* stishovite (SiO2) (P42/mnm), (100) surface, 10.5 Å film: PBE calculated band-gap energy 4.7 eV [expt.: bulk SiO2 (P42/mnm): optical gap 8.75 eV (single crystal, 290 K, optical absorption threshold)]
* MoSi2C3 (P3m1, #156), neutral carbon vacancy (VC) (site 2 of 6), 48-atom simulation cell, with respect to the elemental phases: PBE formation enthalpy 3.2 eV
* monoclinic GaAlO3(001) surface, 22.2 Å thick layer: HSE06@PBE IP 8.0 eV
* MoO2, (100) film, about 9 Å thick: PBEsol (remark: doubtful: the run may have ended in a false, metastable or unconverged electronic or spin state) near-Fermi-level density of states (DOS, window half-width ≈ 0.2 eV) 0.869 states/eV per atom, near-E_F spin polarization 26.72 %, maximum spin magnetic moment on a single atom 0.929 μB
* CuBrI (P-4m2, #115), substitutional tellurium on the bromine site (TeBr), 1/8 substitution: PBE (remark: doubtful: it includes the strain energy of another functional's geometry) substitution energy E_sub 1.2 eV
* TiWRh2(110) surface (P4/mmm, #123), 9.8 Å thick layer: rev-vdW-DF2 (remark: doubtful: it includes the strain energy of another functional's geometry) γ_surf 2.8 J m-2
* GaAs(110) surface, 4.1 Å thick layer: PBE mean NN distance 2.438 Å, geometric slab thickness excluding atomic radii 2.543 Å, minimum atomic pair distance r_min 2.438 Å
* WS2, freestanding sheet: PBE electron work function 5.7 eV
* HfZrS4 (C2/m), sheet, 2 layers: PBE+D3(BJ) calculated minimum direct band gap 1.027 eV
* Zn5S3SeTe(100) surface (Imm2, #44), 3.9 Å thick layer: LDA (remark: doubtful: it includes the strain energy of another functional's geometry) γ_surf 0.5 J m-2
* W2Mo2Se7Te (P3m1, #156), neutral tungsten vacancy (VW) (site 2 of 2), 36-atom simulation cell, with respect to the elemental phases: r2SCAN+rVV10 (remark: doubtful: it includes the strain energy of another functional's geometry) formation enthalpy 5.0 eV
* Sc2GaN3 (P-3m1, #164), substitutional aluminum on the gallium site (AlGa), 1/4 substitution: SevenNet-0+D3(BJ) (machine-learned potential) substitution energy E_sub -2.1 eV
* InGaAl2N4 (P-42m, #111), substitutional zinc on the gallium site (ZnGa), 1/4 substitution: r2SCAN substitution energy E_sub 2.5 eV
* KGdO2(11-20) surface (R-3m, #166), 5.2 Å thick layer: PBEsol maximum spin magnetic moment on a single atom 6.764 μB
* TiNbC2 (P2/m): SCAN near-Fermi-level density of states (DOS, window half-width ≈ 0.4 eV) 0.285 states/eV per atom
* MgZnO2 (R3m), (11-20) surface, 8.1 Å film: PBE (remark: doubtful: it includes the strain energy of another functional's geometry) γ_surf 1.2 J m-2